When N2OSiSn in Cc is calculated with GW (G0W0@PBE), the calculated minimum direct energy gap is 3.898 eV.
When Ba2AlTaO6 in P4/mmm (-2% biaxial strain in the (100) plane) is calculated with vdW-DF-C09, the calculated minimum direct energy gap is 1.090 eV.
We ran HSE06@PBE on the cesium barium tin iodide Cs2BaSnI6 in P4/m and found that its calculated minimum direct energy gap is 2.180 eV.
When perovskite CdO3Sn is calculated with PBE0@PBE, the calculated minimum direct energy gap is 2.853 eV. Experiment gives it an optical gap of 3.0 eV (at an unstated temperature).
We ran hybrid DFT (HSE06) on a two-dimensional (2D) nanosheet of barium tin oxide BaSnO2 and found that its calculated minimum direct energy gap is 1.672 eV.
We ran rSCAN on Ge5Si9 in R3m and found that its calculated minimum direct energy gap is 1.384 eV.
We ran HSE06@PBE on AlAs4BGa2 in Pm (pressurized to 3 GPa) and found that its calculated minimum direct energy gap is 1.361 eV.
When the scandium gallium aluminum oxide Sc2GaAlO6 in R3 is calculated with DFT (r2SCAN), the calculated minimum direct energy gap is 5.166 eV.
We ran GW (G0W0@PBEsol) on B6N5P in R3 (-1.2% equibiaxial strain in (0001)) and found that its calculated minimum direct energy gap is 5.060 eV.
We ran HSE06@PBE on the indium gallium selenide In3GaSe4 in P3m1 (under uniaxial strain of -2.4% in the [1-100] direction) and found that its calculated minimum direct energy gap is 1.111 eV.
When TaNbO5 in Pm (+2% uniaxial strain along [001], other dimensions held) is calculated with GLLB-SC, the calculated minimum direct energy gap is 4.488 eV.
We ran mBJ on the magnesium vanadium oxide MgV2O6 in C2/m (pressurized to 8 GPa) and found that its calculated minimum direct energy gap is 3.023 eV.
We ran HSE06@PBE on the cesium bismuth chloride Cs3BiCl6 in Fm-3m and found that its calculated minimum direct energy gap is 4.862 eV.
When the strontium copper tin selenide SrCu2SnSe4 in Ama2 is calculated with r2SCAN+rVV10, the calculated minimum direct energy gap is 0.587 eV.
We ran PBE0 on O4SiZr in Cmmm and found that its calculated minimum direct energy gap is 3.795 eV.
When zinc-blende CdTe in F-43m (pressurized to 2 GPa) is calculated with DFT (PBE), the calculated minimum direct energy gap is 0.760 eV. In experiments on CdTe (F-43m), the band gap is 1.4 eV (p-type electrode).